Calculated properties

When the (11-20) surface of GaBN2 in P3m1 (7.2 Å film) is calculated with r2SCAN meta-GGA, the average nearest-neighbor distance ⟨d_NN⟩ is 1.603 Å, the z_max − z_min of the slab's atomic positions is 6.056 Å and the shortest nearest-neighbor distance is 1.433 Å.
Experimentally, MgZnO2 (alloy, P63mc) has a band gap of 4.5 eV (film). When the (11-20) surface of MgZnO2 in R3m (8.1 Å film) is calculated with PBE0@PBE, the calculated band gap is 4.4 eV.
Measurements on NaMgF3 (Pnma) find a formation enthalpy of -1702 kJ/mol (powder, 298 K, precipitation calorimetry). When NaMgF3 (sodium magnesium trifluoride) in Cmcm is calculated with PET-MAD-S 1.6 (machine-learned potential), the enthalpy of formation is -3.5 eV/atom.
When Tl3AsS3 in R3m is calculated with HSE06@PBE, the calculated band gap is 1.2 eV.
When the (11-20) surface of In4AlPAs4 in R3m (8.6 Å film) is calculated with GGA-PBE, the specific surface energy is 0.5 J/m².
When an Au dopant on a Zn site (AuZn) in ordered Mg0.8Zn0.2O in R-3m (on 1 of 4 sublattice sites) is calculated with GGA-PBEsol, the substitution energy E_sub is 4.8 eV.
When wolframite-type nickel tungsten oxide (001) (t_film = 5.0 Å) is calculated with SevenNet-l3i5 (machine-learned potential), the specific surface energy is 1.1 J/m².
We ran GGA-PBEsol on the (110) face of AgGaO2 (silver gallate) in I-42d (t_film = 3.6 Å) and found that its specific surface energy is 0.5 J/m².
We ran DFT-LDA on Cd2Hg2Mg3ZnSe8 in Cm and found that its conduction-band effective mass is 0.08 m_0.
When a sheet of Ge4H (F substituted for the outermost H atoms) is calculated with HSE06 hybrid DFT, the calculated band gap is 0.8 eV.
We ran GGA-PBEsol on Ag2Ni3Sn2 (001) in C2/m (t_film = 10.0 Å) and found that its electronic density of states near the Fermi level (within about 0.2 eV) is 0.636 states/eV per atom.
We ran r²SCAN+D3(BJ) on MoSeTe in Pnma and found that its enthalpy of formation is -0.5 eV/atom.
We ran GGA-PBEsol on a Ni dopant on a Co site (NiCo) in TiNbCo3Al3 in R-3m (on 1 of 12 sublattice sites) (remark: doubtful) and found that its cell spin magnetic moment is 1.118 μ_B.
We ran PW91 on NbAl2Ga in I-4m2 and found that its electronic density of states near the Fermi level (within about 0.4 eV) is 0.169 states/eV per atom.
We ran GGA-PBE on NiCu3 (110) in Pmmm (t_film = 6.2 Å) and found that its average nearest-neighbor distance ⟨d_NN⟩ is 2.501 Å, its z_max − z_min of the slab's atomic positions is 4.202 Å and its shortest nearest-neighbor distance is 2.460 Å.
When a neutral Y antisite on the Co site (YCo) in YScCo4B4 in P4/mmm (supercell size: 40 atoms) is calculated with GGA-PBE, the average outward displacement of the defect's nearest neighbors is 0.362 Å and the maximum host-atom displacement Δr_max is 0.438 Å.
When ordered Sn0.5Ge0.5N (010) in Ima2 (t_film = 11.5 Å) is calculated with HSE06@PBE, the ionisation energy is 4.7 eV.
We ran HSE06 hybrid DFT on a sheet of WSTe (remark: doubtful) and found that its EA is 4.4 eV.
When Li2PdPt2SN8 in C2/m is calculated with r2SCAN meta-GGA, the enthalpy of formation is 0.7 eV/atom.
When SnGeO4 in P21/c is calculated with MACE-MPA-0 (machine-learned potential), the volume per atom is 11 Å³/atom.
We ran GGA-PBE on the (11-20) surface of Ga3AsSb2 in P3m1 (6.4 Å film) and found that its calculated band gap is 0.2 eV.
When a Li dopant on a Zn site (LiZn) in Mg2ZnO3 in C2/c (on 1 of 6 sublattice sites) is calculated with PBE+U+D3 (remark: doubtful), the cell spin magnetic moment is 0.402 μ_B and the largest local spin magnetic moment μ_spin is 0.051 μ_B.
We ran GGA-PBEsol on a (001) film of Ru (elemental ruthenium) (t ≈ 9 Å, outermost Ru atoms replaced with Pt) and found that its work function is 5.5 eV.
We ran GGA-PBEsol on the (11-20) surface of PtNiCuAl2 in P3m1 (6.1 Å film) and found that its specific surface energy is 1.7 J/m².